- cubic BaF2 (Fm-3m): r2SCAN shear modulus G 26 GPa, E-modulus 67 GPa [expt.: shear modulus 25.2 GPa (295 K, Hill average of single-crystal elastic constants), Young's modulus 65.8 GPa]
- LiNpRh2 (Fm-3m): r2SCAN shear modulus G 23 GPa, E-modulus 65 GPa
- lithium tetracyanoborate (P-43m): r2SCAN+rVV10 shear modulus G 5 GPa, E-modulus 14 GPa
- Gd6NiTe2 (P-62m): r2SCAN shear modulus G 25 GPa, E-modulus 66 GPa
- discandium carbide (R-3m): r2SCAN shear modulus G 48.5 GPa, E-modulus 122 GPa
- Ti4NbC4 (I4/m): r2SCAN shear modulus G 159 GPa, E-modulus 385 GPa
- D1a WNi4: r2SCAN shear modulus G 106 GPa, E-modulus 279 GPa [expt.: WNi4 (alloy, Fm-3m): Young's modulus 253 GPa (film, nanoindentation)]
- Ta3GaC2 (P63/mmc): r2SCAN shear modulus G 160 GPa, E-modulus 394 GPa
- Ca6MgAg2 (Immm): r2SCAN shear modulus G 11 GPa, E-modulus 29 GPa
- α-aluminum arsenate: r2SCAN+rVV10 shear modulus G 27 GPa, E-modulus 65 GPa
- Cs2SiSe4 (C2/m): r2SCAN+rVV10 shear modulus G 8 GPa, E-modulus 21 GPa
- Cs4MgI6 (Im-3m): r2SCAN+rVV10 shear modulus G 6 GPa, E-modulus 14 GPa
- Na3Mg2Sn (I41/amd), no spin: r2SCAN shear modulus G 17.4 GPa, E-modulus 42.5 GPa
- dysprosium niobate (I41/amd): r2SCAN shear modulus G 46 GPa, E-modulus 124 GPa
- Nb2Cr2C3 (R-3m): r2SCAN shear modulus G 57 GPa, E-modulus 155 GPa
- Sc2TeI2 (R-3m): r2SCAN+rVV10 shear modulus G 12 GPa, E-modulus 32 GPa